Simulation summary

| crystal | symmetry | case | theory | remark | result | lab value |
|---|---|---|---|---|---|---|
| Cu$_{4}$N | Pm-3m, #221 | cell parameters taken from Co$_{4}$N | r2SCAN meta-GGA | - | polycrystalline longitudinal sound velocity 6.360 km/s; transverse elastic wave velocity in the polycrystal 3.026 km/s; θ$_{D}$ from the mean sound velocity 467.4 K | - |
| BeSnPSb | Cc | on the lattice of BeSnPAs | r2SCAN meta-GGA | - | G$_{Hill}$ 48.20 GPa; Young's modulus E in the Hill approximation 124.8 GPa; ν$_{VRH}$ 0.294; polycrystalline longitudinal sound velocity 5.462 km/s; transverse elastic wave velocity in the polycrystal 2.950 km/s; θ$_{D}$ from the mean sound velocity 355.2 K | - |
| BaFeCoP2 | F222 | - | SevenNet-l3i5 (machine-learned potential) | - | transverse elastic wave velocity in the polycrystal 2.793 km/s; θ$_{D}$ from the mean sound velocity 353.6 K | - |
| Hf3Sn | P63/mmc | - | r²SCAN+rVV10 | - | DOS near E$_{F}$ (about ±0.2 eV) 0.691 states/eV per atom | - |
| Ag$_{7}$AuIn$_{2}$Sb | Cm, #8 | - | MACE-MPA-0 (machine-learned potential) | without LO-TO splitting | highest Γ-point phonon frequency 123 1/cm | - |
| Y$_{3}$Fe$_{2}$Co$_{6}$Ni | R-3m, #166 | - | DFT (PBEsol) | - | DOS near E$_{F}$ (about ±0.4 eV) 1.282 states/eV per atom; spin polarization near the Fermi level -43.61 %; highest spin magnetic moment among all atomic sites 2.329 Bohr magnetons | - |
| V$_{5}$Ge$_{3}$ | P6$_{3}$/mcm, #193 | -2% [1-100] uniaxial strain | PET-OMat-S (machine-learned potential) | - | cell volume per atom 14.0 Å³/atom | unstrained V5Ge3 (P63/mcm): volume = 14.23 Å³/atom (diffraction) |
| ZnGeTe$_{2}$ | P4/mmm, #123 | - | PET-OMAD-S (machine-learned potential) | - | ΔH$_{f}$ -0.14 eV per atom | - |
| Zr$_{4}$SnC$_{2}$Sb | P-6m2, #187 | pressure: 6 GPa | DFT (PBEsol) | - | cell volume per atom 16.9 Å³/atom | - |
| Ti$_{2}$Ir$_{2}$CoCuAl$_{2}$ | P-4m2, #115 | UUD spin structure | r2SCAN meta-GGA | - | magnetic moment per atom 0.05 μ_B/atom | - |
| MgRuNi$_{2}$C | P4/mmm, #123 | - | HSE06 hybrid DFT | without LO-TO splitting | highest Γ-point phonon frequency 543 1/cm | - |
| Au$_{2}$HgSiSe$_{4}$ | Pmn2$_{1}$, #31 | - | PET-OMAD-S (machine-learned potential) | - | ΔH$_{f}$ -0.14 eV per atom | - |